According to r²SCANh, diamond-cubic Ge (on the r2SCAN structure) has a calculated band gap of 0.80 eV. At the HLE17 level, pyrochlore Y2Ti2O7 [Fd-3m] (on the r2SCAN structure) shows a calculated band gap of 2.90 eV. According to HSE06, KPb2Cl5 [P21/c] (remark: it relaxed far from the starting structure) has a calculated band gap of 4.65 eV. Experiment gives it a band gap of 4.79 eV (monoclinic). According to PBEsol with ACBN0's U's, BaCrO4 [Pnma] (on the r2SCAN structure) has a calculated band gap of 3.29 eV. In the lab, BaCrO4 (Pnma) shows a band gap of 2.63 eV (powder, UV-visible diffuse reflectance).